First-principles data

DFT-PBEsol gives the Pd_{Ni} defect in NiRu3Al4 intermetallic (space group No. 229) (substituted fraction x = 1/4) (remark: doubtful) a N(E) within ~0.4 eV of E_F of 0.526 states/eV per atom.
hybrid DFT (HSE06) gives a neutral Ge vacancy in GeO2 (space group Pa-3) (24-atom cell) a calculated widest band gap in the vicinity of the Fermi level of 1.147 eV, a calculated E_gap (HOMO-LUMO) of 0.252 eV, a total magnetization of the cell of 4 μB and a highest spin magnetic moment among all atomic sites of 0.431 μB. When undoped GeO2 (rutile, P42/mnm) is measured, the band gap is 4.68 eV (10 K, optical absorption).
DFT-PBEsol gives the Pb_{Al} defect (next to 1 As and 3 Sb) in Al3BiAsSb (space group No. 156) (substituted fraction x = 1/12) (remark: doubtful: the moment doesn't fit the electron count, so bands are partly filled on this k-mesh) a total magnetization of the cell of 0.554 μB and a highest spin magnetic moment among all atomic sites of 0.060 μB.
r2SCAN+D4 gives the (010) surface of cadmium zinc oxide (Cd3ZnO4) (space group No. 12) (4.9 Å thick layer) a calculated smallest valence-to-conduction band gap at the same k-point of 0.241 eV. When bulk Cd3ZnO4 (alloy, Fm-3m) is measured, the optical gap is 2.8 eV.
HSE06@PBE gives BiSbSeTe2 (space group No. 160) (remark: doubtful: the gap is so narrow that the bands may be crossed or inverted) a calculated energy band gap of 0.03 eV.
DFT (r2SCAN) predicts that MnFe intermetallic (space group No. 221) has a N(E) within ~0.4 eV of E_F of 1.096 states/eV per atom, a DOS spin polarization near E_F of -75.10 % and a highest spin magnetic moment among all atomic sites of 3.444 μB.
DFT-PBE gives the (010) surface of iron nickel boride (FeNiB2) (space group No. 38) (7.3 Å thick layer) a N(E) within ~0.2 eV of E_F of 0.552 states/eV per atom, a DOS spin polarization near E_F of -14.86 % and a highest spin magnetic moment among all atomic sites of 2.116 μB.
DFT-PBEsol gives the v_{O}^{0} defect (next to 2 Ir and 1 Nb) in niobium tungsten iridium oxide (NbWIr2O8) (space group No. 65) (calculated in a cell of 24 atoms) a N(E) within ~0.4 eV of E_F of 0.333 states/eV per atom.
DFT-PBE gives the Ga_{Si} defect in zinc blende SiGe (12.5% Ga doping) a cell parameter a of 5.633 Å, an average distance from the dopant site to its 4 nearest neighbors of 2.453 Å and a per-atom volume change ΔV/V_0 of 1.109 %.
DFT-PBE gives 4H-ZnS (11-20) (space group No. 186) (7.6 Å thick layer) (remark: doubtful: it includes the strain energy of another functional's geometry) a surface energy σ of 0.46 J m⁻².
rev-vdW-DF2 gives PtSTe (space group No. 164) a N(E) within ~0.4 eV of E_F of 0.448 states/eV per atom.
DFT (LDA) predicts that layered hexagonal AlN (0001) (10.4 Å thick layer) has an electron affinity χ of 2.37 eV. In the lab, AlN (wurtzite, P63mc) shows an electron affinity of 1.9 eV (298 K).
GFN1-xTB (tight binding) gives GeC (space group No. 160) a calculated widest band gap in the vicinity of the Fermi level of 3.017 eV and a calculated E_gap (HOMO-LUMO) of 3.017 eV.
DFT (r2SCAN) predicts that ilmenite CdSnO3 (11-20) (space group No. 148) (8.2 Å thick layer) has an electron affinity χ of 5.43 eV.
LAK gives the (110) surface of niobium nitride (NbN) (space group No. 109) (7.1 Å thick layer) an ionization potential (IP) of 2.76 eV.
PBE+D3(BJ) predicts that a sheet of BiSbI6 (space group R3) (1 layer) has a mean nearest-neighbour (NN) spacing of 3.045 Å, a thickness d from the bottommost to the topmost atom of 3.610 Å and a cell parameter a of 7.474 Å.
DFT-PBEsol predicts that nickel gallium arsenide (Ni2GaAs) (space group No. 31) has a cell parameter a of 3.436 Å, a b of 5.373 Å, a c-axis lattice parameter of 5.733 Å, a ρ of 8.222 g/cc, a mean nearest-neighbour (NN) spacing of 2.339 Å and a shortest nearest-neighbor distance of 2.303 Å.
DFT (r2SCAN) gives the (11-20) surface of ZnHgSTe (space group P3m1) (8.6 Å film) a calculated smallest valence-to-conduction band gap at the same k-point of 1.508 eV.
DFT-PBE predicts that Mo substituting for W in Nb3W (space group Fm-3m) (1 in 8) has a cell parameter a of 6.539 Å, an average distance from the dopant site to its 8 nearest neighbors of 2.825 Å and a per-atom volume change ΔV/V_0 of -0.062 %.
PW91 gives a 2D slab of magnesium chloride (MgCl2) an ionization potential (IP) of 8.34 eV.
DFT-PBEsol gives MoSi3C4 (space group P3m1) a cell parameter a of 3.089 Å, a c-axis lattice parameter of 10.60 Å, a ρ of 4.328 g/cc, a mean nearest-neighbour (NN) spacing of 1.903 Å and a shortest nearest-neighbor distance of 1.882 Å.
DFT-PBE gives the Li_{Cd} defect in cadmium sulfide (CdS) (space group No. 119) (+2% biaxial strain in the (001) plane, 1/16 doping) a calculated widest band gap in the vicinity of the Fermi level of 1.113 eV and a calculated E_gap (HOMO-LUMO) of 0.000 eV. Experimentally, undoped CdS (wurtzite, zincblende) has a band gap of 2.42 eV (300 K, direct).
DFT (r2SCAN) gives β-cristobalite SiO2 (110) (space group No. 122) (10.6 Å thick layer) a mean nearest-neighbour (NN) spacing of 1.587 Å, a film thickness t from the outermost nuclear positions of 9.848 Å and a shortest nearest-neighbor distance of 1.513 Å.
MACE-MPA-0 (machine-learned potential) predicts that orthorhombic TiNiSi (001) (space group No. 62) (10.5 Å thick layer) has a surface energy σ of 2.47 J m⁻².